Calculated properties

monoclinic MnB₄ [P2₁/c] / HSEsol / volume: 7.0 Å³ per atom; vs observed: MnB4 (C2/m): volume 7.33 Å³/atom (diffraction)
orthorhombic Dy₂Ba₃P₄S₁₆ [Pbcn], r2SCAN-optimized structure / G0W0 from r2SCAN (remark: 4f levels left out) / calculated lowest direct bandgap: 4.15 eV
tetragonal La₂O₂Te [I4/mmm] / r2SCAN+D4 / unit cell dimension a: 4.120 Å / c: 13.095 Å; vs observed: a = 4.123, c = 13.096 Å (diffraction)
orthorhombic Ni₂Si [Pnma] / revTPSS / bulk modulus: 231 GPa; vs observed: bulk modulus 147 GPa (Pbnm, third-order Birch-Murnaghan fit to 75 GPa, X-ray diffraction)
cubic Mg₂Ge / GGA-PBE / isotropic shear modulus: 42.5 GPa / effective isotropic Young modulus Y: 99.2 GPa / isotropic Poisson ratio ν: 0.168 / elastic tensor component C11: 108 GPa / elastic tensor component C12: 20.8 GPa / elastic tensor component C13: 20.8 GPa; vs observed: shear modulus 46.8 GPa (Voigt average from measured stiffnesses), C11 117.9 GPa, C12 23 GPa (sound velocities)
rhombohedral CsGeI₃ [R3m], cell and ions relaxed in r2SCAN+rVV10 / PBE0 / calculated band-gap energy: 1.56 eV; vs observed: band gap 1.6 eV
CrCl3 [C2/m], on the r2SCAN+U+rVV10 structure / r2SCAN with its own U and V / calculated band-gap energy: 3.09 eV; vs observed: optical gap 3.1 eV (monoclinic layered, optical transmission)
MnPt [P4/mmm] / rVV10 / formation energy from the elements: -0.41 eV per atom